First-principles data

crystal	space group	system	measured	theory	remark	result
(100) Ga2 Pt2 Zn1 surface	P4/mbm, tetragonal	10.4 Å thick layer	-	vdW-DF-C09	doubtful: it includes the strain energy of another functional's geometry	surface energy σ 2.0 J/m²
Zr2TaGe6	C222	-	-	optB86b-vdW	doubtful: it includes the strain energy of another functional's geometry	formation energy per atom -0.5 eV/atom
Co6Zn2C	P4/mmm	-	-	SevenNet-0 (machine-learned potential)	-	cell volume per atom 11 Å³/atom
Au1 Sb2 Sn4	C2/m, monoclinic	-	-	PET-OMAD-S (machine-learned potential)	-	cell volume per atom 28 Å³/atom
NbS3-I	-	-	a = 4.963, b = 6.73, c = 9.144 Å (single crystal, single-crystal X-ray diffraction, on the paper's own axes)	r2SCAN+D3(BJ)	-	cell length a 4.983 Å; lattice constant b 6.745 Å; lattice constant c 9.145 Å
La2Pt3InGe4	P-4m2	-	-	rev-vdW-DF2	-	N(E) within ~0.4 eV of E_F 0.330 states/eV per atom
Ni12P5	P-1	-	-	mBEEF	-	N(E) within ~0.4 eV of E_F 0.535 states/eV per atom
Nb1 Si6 Ti2	C222, orthorhombic	arsenic-for-silicon substitution (14-fold site), sublattice concentration 1/24	-	r2SCAN	-	N(E) within ~0.4 eV of E_F 0.287 states/eV per atom
Ba1 Cu1 Ir1 Rh1	R3m, rhombohedral	-	-	PBEsol	without LO-TO splitting	highest Γ-point phonon frequency 225 cm⁻¹
Hg2 Mo2 O7	P2/c, monoclinic	zinc-for-mercury substitution, sublattice concentration 1/8	-	HSE06	-	ΔE_sub -0.8 eV
beta1-Ni3Si	-	bismuth-for-silicon substitution, sublattice concentration 1/8	-	HSE06	-	ΔE_sub 2.6 eV
Ca1 F6 Zr1	Cmme, orthorhombic	neutral calcium on the zirconium site, 32-atom supercell, referenced to the pure elements	-	PBEsol	doubtful: the cell's symmetry or starting geometry may have kept it from a lower structure	defect formation enthalpy ΔH_f 8.8 eV
ordered In0.5Ga0.5S0.75Se0.25	Cm, monoclinic	2D slab, number of layers: 1	-	HSE06+D3	-	calculated band gap 2.8 eV
ordered Cs0.5Rb0.5PbBr3	P4/mmm, tetragonal	-	-	SCAN	doubtful: it includes the strain energy of another functional's geometry	excess enthalpy over a mechanical mixture of Pm-3m CsPbBr3 and Pm-3m RbPbBr3 -0.105 meV atom⁻¹
TaWSSe3	P3m1	Sc substituting for W (next to 6 Se), 1 in 6	-	HSE06+D3(BJ)	-	ΔE_sub -0.6 eV
Cs2 O13 V5	I4mm, tetragonal	neutral oxygen vacancy defect (site 3 of 4), supercell of 40 atoms	-	HSE12s	-	calculated gap between the highest occupied and lowest unoccupied levels 2.722 eV; total magnetization of the cell 4 μB; maximum local spin moment 1.376 μB